Crystal	Symmetry	Case	Theory	Theoretical energy gap [eV]	experimental value
MgZn3Se3Te	Amm2	-	DD-r2SCANH	2.6	-
Cs2SF4Cl2	I4/m	-	HSE03	2.9	-
ZnAgGaTe3	Cm	-	hybrid DFT (HSE06)	0.9	-
ordered InAs0.25Sb0.75	I-42m	-	DFT (PBEsol)	0.0	-
LiSn2I5	C2	+2% axial strain in the [100] direction	HSE12s+SOC	1.6	-
ordered Ga0.75Al0.25N	P3m1	(0001) plane strained biaxially by +1.2%	DD-r2SCANH	4.0	Ga0.75Al0.25N (alloy, P63mc): band gap 3.95 eV (film, 106 nm, 300 K, spectroscopic ellipsometry)
MgZnCd2Te2Se2	Cm	-	DD-RSH-CAM	2.1	-
Ti2Cd	C2/m	-	MS-B86bl	0.0	-
Y2ZrC3	I4/mmm	-	WC	0.0	-
3R-WS2	R3m	-	DFT (PBEsol)	1.0	optical gap 2.07 eV (3R)
K2AcLaSe4	P2/m	-	DFT (PBEsol)	2.3	-
TiAs2O6Cl2	P-3	-	evGW0@r2SCAN	6.0	-